Simulation summary

According to LDA, VPt3 (space group I4/mmm, No. 139) (constrained to the VAg3 lattice) has a magnetic moment per atom of 0.10 μB/atom. Experimentally, unstrained VPt3 (I4/mmm) has a saturation moment per atom of 0.025 μB (4.2 K, high-field magnetization to 150 kOe).

According to GAM, Nd3Pt2In3 (space group P-62m) has a magnetic moment per atom of 1.44 μB/atom.

According to GGA-PBEsol, Zn2MnWO6 (space group P21/c, No. 14) has a magnetic moment per atom of 0.50 μB/atom.

According to vdW-DF2, Fe2AlGe (space group I4/mmm, No. 139) has a magnetic moment per atom of 0.02 μB/atom.

According to MS-PBEl, CrMoB4 (space group P6/mmm, No. 191) has a magnetic moment per atom of 0.35 μB/atom.

According to HSE, MnCuCoAl (space group F-43m) has a magnetic moment per atom of 1.47 μB/atom.

According to r²SCAN, CrRh6Au (space group P4/mmm, No. 123) has a magnetic moment per atom of 0.10 μB/atom.

According to HSE, MnFeSn (space group Pnma) (-3.6% biaxial strain in the (001) plane) has a magnetic moment per atom of 2.13 μB/atom.

At the GGA-PBEsol level, Mg4ZrTaFe2Rh8 (space group I4/mmm, No. 139) shows a magnetic moment per atom of 0.54 μB/atom.

At the PBEsol+SOC level, Mn2FePb (space group P4/mmm, No. 123) shows a magnetic moment per atom of 2.01 μB/atom.

According to optB88-vdW, Mn2CoNi3 (space group Cmmm, No. 65) has a magnetic moment per atom of 1.34 μB/atom.

At the r²SCAN level, MnPt4Ni4 (space group I4/mmm) shows a magnetic moment per atom of 0.85 μB/atom.